DFT results

According to r²SCAN, La4SbSe2S in Imma, #74 has a volume of 29.5 Å³/atom.

According to WC, Zn_Pd in NbRh2Pd in P4/mmm, #123 (1 out of 8) (remark: doubtful: it includes the strain energy of another functional's geometry) has a substitution energy of -0.24 eV.

At the HISS level, AcZn2PN4 in I-42m, #121 shows a calculated widest gap near the Fermi level of 3.538 eV and a calculated gap between filled and empty levels of 3.538 eV.

According to GGA-PBEsol, the (101) surface of YTi2Rh3 in P4/mmm, #123 (8.8-Å-thick slab) has a density of states within about 0.2 eV of the Fermi level of 0.896 states/eV per atom.

At the GGA-PBEsol level, the (001) surface of UPt in Cmcm (9.9 Å film) shows a surface energy of 1.69 J/m2.

According to optB88-vdW, the (100) surface of NbRh2Zn in I4/mmm, #139 (6.1-Å-thick slab) has a density of states within about 0.2 eV of the Fermi level of 1.033 states/eV per atom.

At the LDA level, I_i^{0} in CsCu2Cl2I in P2_1/m, #11 (24-atom supercell) (remark: doubtful: the moment doesn't fit the electron count, so bands are partly filled on this k-mesh) shows a net spin moment of the cell of 0.886 μB and a largest spin moment on one atom of 0.181 μB.

According to HSE06, In3AlAs4 in R-3m, #166 has a density of states within about 0.4 eV of the Fermi level of 0.400 states/eV per atom.

At the GGA-PBEsol level, the (100) surface of In2Ga3As2Sb3 in Imm2, #44 (6.5-Å-thick slab) (remark: doubtful) shows a work function of 4.60 eV.

According to r²SCAN, Al substituting for Mo in D019 MoCo3 in P63/mmc (1 in 6) has a lattice constant a of 5.050 Å, a lattice constant c of 4.061 Å, a mean distance from the doped site to its 12 nearest neighbours of 2.527 Å and a change in volume per atom of -1.156 %.

At the PET-OMat-S (machine-learned potential) level, Zr2CrTiMn2 in Cmcm, #63 shows a formation energy of -0.15 eV/atom.

According to GGA-PBEsol, a (110) film of CoPt5 (about 8 Å thick ({100} on the underlying cubic axes), with Fe for the outermost Co) has a mean distance to the nearest neighbour of 2.632 Å, a height between the outermost atoms of 5.798 Å and a distance from a replaced site to the nearest atom of the rest of the film of 2.523 Å.

At the LDA level, the (010) surface of In3AsS2 in Immm, #71 (11.1-Å-thick slab) (remark: doubtful: it includes the strain energy of another functional's geometry) shows a surface energy of 0.44 J/m2.

According to optB88-vdW, Si_S (site 4 of 6) in triclinic NbS3 (1 out of 24) (remark: doubtful: it includes the strain energy of another functional's geometry) has a substitution energy of 2.73 eV.

According to GGA-PBEsol, Hf4NO in P2_1/c, #14 has a lowest optical phonon at the zone centre (negative if imaginary) of 94.96 cm⁻¹.

At the GGA-PBEsol level, Mn_Ti in Sn2TiO4 in P4_2/mbc, #135 (1 out of 4) shows a calculated widest gap near the Fermi level of 0.504 eV and a calculated gap between filled and empty levels of 0.504 eV. When Sn2TiO4 (P42/mbc) is measured, the optical gap is 1.5 eV (roughly, the onset of the photovoltage, at an unstated temperature, by surface photovoltage spectroscopy, on a powder).

At the HSE06 level, Br substituting for S (5-fold site) in Sc3S4 in P-1 (1 in 16) shows a substitution energy of 1.66 eV.

At the GGA-PBEsol level, TiCoPtAl in R3m shows a lattice constant a of 4.256 Å and a lattice constant c of 10.41 Å.

According to r²SCAN, the (100) surface of Ag2TeS in Cmc2_1, #36 (11.1-Å-thick slab) has an ionization energy of 5.00 eV.

At the HSEsol level, the (10-10) surface of TiRhP in P-62m, #189 (21.5-Å-thick slab) shows a work function of 3.74 eV.

According to r²SCAN, B_i^{0} in MoCrPt14 in P4/mmm, #123 (32-atom supercell) has a largest shift of a host atom of 0.147 Å.

At the HSE06 level, Sc4CSeS2 in Cmmm shows a longitudinal speed of sound in a polycrystal of 7.316 km/s, a transverse speed of sound in a polycrystal of 4.440 km/s and an elastic Debye temperature of 569.0 K.

According to GGA-PBEsol, Mg5STe4 in I-4m2, #119 has a lowest optical phonon at the zone centre (negative if imaginary) of 37.62 cm⁻¹.

According to r2SCAN+rVV10, the (100) surface of SrV3O8 in C2/m, #12 (12.9-Å-thick slab) has a net magnetic moment of 0.08 μB/atom.